Calculated properties

stishovite (silicon dioxide) (P4₂/mnm, #136), H_O defect, 25% H-doped; GGA-PBEsol; calculated largest spacing between adjacent energy levels near the Fermi level 2.277 eV; calculated energy separation between the highest filled and lowest empty states 0.000 eV [measured: undoped SiO2 (P42/mnm): optical gap 8.75 eV (single crystal, 290 K, optical absorption threshold)]
Ni5Cu (P4/mmm); PBEsol+SOC; magnetization M 0.46 μB/atom
L21 MnCo₂Al, Pb_Mn defect, 1/8 substitution; optB88-vdW; DOS within ~0.4 eV of EF 0.610 states/eV per atom; near-EF spin polarization 65.19 %; net magnetic moment of the simulation cell (spin only) 28.99 μB; largest atomic spin magnetic moment 2.748 μB
Y8GaGe3Te4 (R-3m), neutral Te-on-Y antisite (next to 3 Ge and 3 Te), 32-atom cell; r²SCAN; DOS within ~0.4 eV of EF 0.366 states/eV per atom
calcium titanium lead oxide CaTiPbO₅ (P1̄, #2); MACE-MPA-0+D3(BJ) (machine-learned potential); bulk modulus 139 GPa
Ni7GaAs2 (I4/mmm); r²SCAN; a-axis length 3.631 angstrom; c 18.69 angstrom; crystal density 8.500 g/cc; mean nearest-neighbor separation 2.366 angstrom; shortest nearest-neighbor distance 2.324 angstrom
Sn₃Mg₂Se₂Te₃ (Immm, #71); r²SCAN; electron effective mass 0.26 m_e
Pb₄SnSe₂Te₃ (Fmm2, #42); HSE (remark: doubtful); calculated largest spacing between adjacent energy levels near the Fermi level 0.367 eV; calculated energy separation between the highest filled and lowest empty states 0.367 eV
Sn₃Si₃N₈ (Imm2, #44); HSE; polycrystalline shear wave velocity 4.593 km/s; ΘD (elastic) 693.5 K
intermetallic BaCd (110) (Pm3̄m, #221), slab thickness = 11.7 Å; DFT-LDA; calculated band gap 0.00 eV
Al₂BP₃ (100) (Imm2, #44), slab thickness = 7.2 Å; r2SCAN+D3(BJ); valence band maximum below the vacuum level 5.75 eV
calcium tin telluride CaSn₂Te₃ (Immm, #71); DFT-LDA (remark: doubtful); hole effective mass mh* harmonically averaged over directions 0.105 m_e